{"formula": "δ-VN", "case": "external pressure of 12 GPa", "xc": "r²SCAN-L", "average volume per atom [Å³ per atom]": 8.4, "measured": "VN (Fm-3m) at ambient pressure: volume = 8.82 Å³/atom (293 K, diffraction)"}